compound; symmetry; case; method; remark; result; observed
AgCd2GaTe4; Pmn21, No. 31; -; r2SCAN+D4; -; volume 32.5 Å3/atom; -
WMo6; R-3m, No. 166; -; N12; -; computed energy band gap 0.00 eV; -
trigonal LiNbO3; -; strained +1.2% in shear between [0001] and [1-100]; MACE-MPA-0 (machine-learned potential); -; "strain energy 0.165 meV atom⁻¹; σ_shear 0.396 GPa"; -
Cs3RbAu2As2; Pm, No. 6; -; DFT-PBEsol; doubtful; "mean electronic dielectric constant ε∞ 7.442; polarization-averaged long-wavelength refractive index 2.728"; -
AlBNP; P3m1, No. 156; -; DFT-PBEsol; -; volume 11.4 Å3/atom; -
LuVO4; I41/amd; on the lattice of BiVO4; LMBJ; -; computed direct band gap 3.908 eV; unstrained LuVO4 (I41/amd): band gap = 3.8 eV (single crystal)
AgSc2In; P4/mmm, No. 123; -; DFT-r2SCAN; -; E_form -0.42 eV per atom; -
V3GaO8; Cm, No. 8; -1.2% uniaxial deformation along [010]; DFT-HSE06; -; "max. atomic spin moment ms 0.787 μ_B; strain energy 1.400 meV atom⁻¹; uniaxial stress (tension positive) -3.159 GPa"; -
LiIn4F5; I4/m; -; DFT-PBEsol; -; incompressibility 34 GPa; -
BaNi2P2; I4/mmm; +3.6% biaxial strain in the (001) plane, other dimensions held; DFT-HSE06; doubtful: it relaxed to a cell whose proportions differ from the given one's by over 8%; "electronic DOS in a window of about ±0.2 eV centered on the Fermi energy 0.472 states/eV per atom; strain energy 30.24 meV atom⁻¹; average in-plane stress (tensile positive) 6.626 GPa"; -
Mo2IrNi; Pmmm; -; DFT-r2SCAN; -; "electronic DOS in a window of about ±0.2 eV centered on the Fermi energy 0.700 states/eV per atom; mean carrier speed at the Fermi energy 3.936 10⁵ m/s; free-carrier plasma energy averaged over all directions 5.509 eV; directionally averaged resistivity–mean free path product 9.179 10⁻¹⁶ Ω m²"; -
SrBiAsO6; P312, No. 149; biaxially strained by +2.4% in the (0001) plane, cell otherwise fixed; BLYP; -; "strain energy 13.22 meV atom⁻¹; average in-plane stress (tensile positive) 5.698 GPa"; -
InPS4; I-4, No. 82; +1.5% uniaxial deformation along [001]; TM; -; computed direct band gap 2.703 eV; unstrained InPS4 (I-4): band gap = 3.44 eV
BeMg3Te2S2; Cm, No. 8; -; DFT-r2SCAN; -; volume 25.2 Å3/atom; -
Ag2ZnSiSe4; I-42m, No. 121; cell parameters taken from Ag2ZnSiS4; r2SCAN+D3(BJ)-ATM; without LO-TO splitting; maximum zone-center phonon frequency (no LO-TO splitting) 487 cm^-1; -
KNa3N4Cl2; Cm, No. 8; -; DFT-r2SCAN; -; volume 18.4 Å3/atom; -
Sr4As2ClBr; P2/m; -; DFT-r2SCAN; without LO-TO splitting; maximum zone-center phonon frequency (no LO-TO splitting) 178 cm^-1; -
CsHgInI6; P312; -; DFT-r2SCAN; -; "mass density 4.483 g cm⁻³; mean nearest-neighbor separation 3.055 angstrom; lattice parameter a 7.647 angstrom; c 8.850 angstrom; average of the 2 shortest interatomic distances from the I site 2.987 angstrom"; -
Lu4Pd3PtBi4; P-43m; -; DFT-PBEsol; -; "longitudinal sound velocity vl (polycrystalline) 3.541 km s⁻¹; transverse acoustic velocity vT in polycrystalline form 1.872 km s⁻¹; Debye temperature derived from elastic moduli 217.3 K"; -
KBiSSe; R3m, No. 160; -; GW (G0W0 from HSE06); -; computed direct band gap 2.611 eV; -
ScLu2AlO6; C2/m; -; DFT-HSE06; -; computed energy band gap 5.56 eV; -
HfGe2SiO8; I-4m2, No. 119; -; AM05; doubtful: it includes the strain energy of another functional's geometry; E_form -2.13 eV per atom; -
RbCsTl2BrCl3; Pm; -; EV93; doubtful; harmonic mean of the directional hole effective masses 1.488 m₀; -
Mn5Fe; P-62m, No. 189; -; OFR2; -; volume 10.2 Å3/atom; -
Pt7Cu; Fm-3m; -; DFT-r2SCAN; doubtful; electronic DOS in a window of about ±0.2 eV centered on the Fermi energy 1.243 states/eV per atom; -
In4NPSbAs; I-4, No. 82; -; SG4; -; "ω_max(Γ) of the simulation cell 481.9 cm^-1; excess enthalpy over a mechanical mixture of I-4 In4NPAs2 and I-4 In4NPSb2 -3.104 meV atom⁻¹"; -
Ba2ZnAl; R3m, No. 160; -; HISS; -; volume 42.7 Å3/atom; -
MgWRh2; P4/mmm, No. 123; biaxially strained by +3% in the (100) plane; DFT-r2SCAN; -; frequency of the lowest Γ-point optical mode (negative values denote imaginary frequencies) 120.8 cm^-1; -
ZnCdTe2; P-4m2, No. 115; 4/4 superlattice; DFT-PBEsol; -; "Tr(κL)/3 at 300 K 4.206 W/mK; lattice thermal conductivity κ⊥ (normal to c) at 300 K 4.662 W/mK; phonon thermal conductivity along the c-axis at 300 K 3.294 W/mK; average lattice thermal conductivity of the isotopically pure crystal at 300 K 4.285 W/mK"; Cd0.5Zn0.5Te (alloy, F-43m): thermal conductivity = 2.473 W/(m K) (295 K, photopyroelectric diffusivity and effusivity)
Sc2RuNi; Fm-3m, No. 225; -; MS2; -; volume 15.9 Å3/atom; -
NaYIn2I6; R3, No. 146; -; DFT-r2SCAN; -; computed direct band gap 3.060 eV; -
Ti2MoC2Si; P-6m2, No. 187; -; DFT-PBEsol; -; E_form -0.72 eV per atom; -